Simulation summary

Q: What does r2SCAN give for hexagonal Al$_4$SiC$_4$ (uniaxial strain ε = -1% along [0001])?
A: The volume is 11.1 Å3/atom.
Experimentally, unstrained Al4SiC4 (P63mc) has a volume of 11.20 Å³/atom (298 K, diffraction).

Q: What does HSE06 give for Cd$_2$SnGeAs$_4$ (space group C2)?
A: The calculated band gap is 0.35 eV.

Q: What does PBEsol+DMFT give for CoAgCu$_3$ (space group R3m) ((0001) biaxial strain, ε$_∥$ = -3%, ε$_⊥$ = 0)?
A: The largest lasting magnetic moment of any d shell in the paramagnetic regime is 1.030 μ_B, the maximum equal-time d-shell moment is 1.678 μ_B and the mass enhancement factor is 2.659.

Q: What does PET-OMat-S+D3(BJ) (machine-learned potential) give for Mg$_2$CdZnTe$_4$ (space group C2)?
A: The volume is 32.2 Å3/atom.

Q: What does HSE06 give for TiTaCr$_4$ (space group F$\bar{4}$3m) (remark: doubtful: it includes the strain energy of another functional's geometry)?
A: The ΔH$_f$ is 0.61 eV atom⁻¹.

Task: estimate the PBEsol result for TiMoCo$_3$Pt$_3$ (space group P$\bar{4}$m2).
Answer: electronic density of states near the Fermi level (within about 0.2 eV) 0.952 states/eV per atom, degree of spin polarisation around E$_F$ -41.54 % and maximum local spin moment 1.363 μ_B

Task: estimate the HSE03 result for CoCuO4 (space group I41md).
Answer: maximum local spin moment 0.829 μ_B

Q: What does SCAN+rVV10 give for 4H-NbSe$_2$ (remark: doubtful: it includes the strain energy of another functional's geometry)?
A: The ΔH$_f$ is -0.93 eV atom⁻¹.

Q: What does PBEsol give for Ag$_2$PdSe$_2$ (space group Immm)?
A: The volume is 18.7 Å3/atom.

Q: What does PBEsol give for Ba3TaSe6 (space group C2/m)?
A: The volume is 30.5 Å3/atom.

Task: estimate the optB88-vdW result for SrNbNO$_2$ (space group Ima2) (P = 5 GPa).
Answer: calculated lowest direct bandgap 1.404 eV
In the lab, SrNbNO2 (alloy, I4/mcm) at ambient pressure shows a band gap of 1.9 eV (optical absorption edge).

Task: estimate the PBEsol result for Sc$_5$Bi$_4$S (space group I4/mmm) (remark: without LO-TO splitting).
Answer: highest Γ-point phonon frequency 344 cm⁻¹

Task: estimate the MACE-MPA-0 (machine-learned potential) result for HfNi8 (space group I4/mmm).
Answer: ΔH$_f$ -0.19 eV atom⁻¹

Task: estimate the PBEsol result for Ag$_3$Ga$_2$InSeS$_5$ (space group P1).
Answer: ΔH$_f$ -0.47 eV atom⁻¹

Task: estimate the rigid-ion Morse (force field) result for CaSc2O4 (space group Pnma) (+1.8% shear strain between [100] and [010]).
Answer: strain energy E$_s$ 0.870 meV/atom and shear stress τ 1.305 GPa

Task: estimate the SevenNet-0 (machine-learned potential) result for CaNi$_2$Sb$_2$ (space group I4/mmm).
Answer: volume 20.5 Å3/atom